Computed values

PbO (lead(II) oxide) (Fm-3m, no. 225) / Hartree-Fock / V/N 19 Å³ per atom [measured: PbO (P4/nmm): volume = 19.64 Å³/atom (2 K, diffraction)]
Ga2STe2 (Imm2, no. 44), (100)-plane biaxial strain: +1.5% / optB88-vdW / reciprocal of the direction-averaged inverse hole effective mass 0.441 mₑ
La4PdAg3 (Pmm2, no. 25), (001)-plane biaxial strain: -0.75% / hybrid DFT (HSE06) / density of states within about 0.2 eV of the Fermi energy 0.749 states/eV per atom / E_strain 0.495 meV atom⁻¹ / mean biaxial stress (tension positive) -0.366 GPa
Ti2V2CN3 (Cmmm, no. 65), +2.4% uniaxial strain parallel to [001] / DFT (r2SCAN) / a-axis length 5.893 angstrom / b lattice parameter 8.347 angstrom / c 3.037 angstrom / ρ_calc 5.594 g/cm^3 / average nearest-neighbor distance 2.059 angstrom / shortest Ti–neighbor distance in the first coordination shell 2.071 angstrom
Al2Ga2N3As (P3m1, no. 156) / PBEsol+D3(BJ) (remark: doubtful: it includes the strain energy of another functional's geometry) / E_f -0.6 eV/atom
CmPt2 (Fd-3m) / PBEsol+SOC / net magnetization 2.2 μB per atom
Fe4Pt3Ni (C2/m, no. 12) / HISS / calculated band-gap energy 0.0 eV
MgCu2SiSe4 (I-42m, no. 121) / DFT-PBEsol / reciprocal of the direction-averaged inverse hole effective mass 0.312 mₑ / shear modulus (VRH average) 23.77 GPa / Young's modulus (Voigt–Reuss–Hill average) 63.86 GPa / elastic tensor component C11 90.19 GPa / elastic tensor component C12 61.64 GPa